Computed values

[r2SCAN meta-GGA] LaFe4Sb12 in Im-3: local spin moment on Fe = 1.13 μ_B
[rev-vdW-DF2] Heusler Fe2VSn: local spin moment on Fe = 1.34 μ_B, local spin moment on V = 0.00 μ_B
[r2SCAN+rVV10] cementite (Fe3C) in Pnma: local spin moment on Fe = 2.44 μ_B
[optB88-vdW] FeO in Fm-3m: local spin moment on Fe = 3.29 μ_B; vs expt.: ordered moment = 4.03 μB (for Fe, for the composition Fe₀.₉₉O, at 8 K, by neutron diffraction, on a powder)
[optB86b-vdW] beta-iron disilicide: local spin moment on Fe = 0.00 μ_B
[revPBE+D3] marcasite-type iron diselenide: local spin moment on Fe = 0.00 μ_B
[BEEF-vdW] naquite (iron monosilicide): local spin moment on Fe = 0.00 μ_B
[r2SCAN0] β-sodium ferrite: local spin moment on Fe = 3.83 μ_B; vs expt.: ordered moment = 4.2 μB (β, for Fe, 290 K)
[LAK] FeGe2 in I4/mcm: local spin moment on Fe = 2.51 μ_B; vs expt.: ordered moment = 1.2 μB (for Fe)
[vdW-DF-cx] K2FeGe3Se8 in P2_1: local spin moment on Fe = 3.07 μ_B
[LAK] FeAl2O4 in Fd-3m: local spin moment on Fe = 3.30 μ_B
[r2SCAN+D3] jamesonite (Pb4FeSb6S14) (remark: D3 may have made this false): local spin moment on Fe = 3.35 μ_B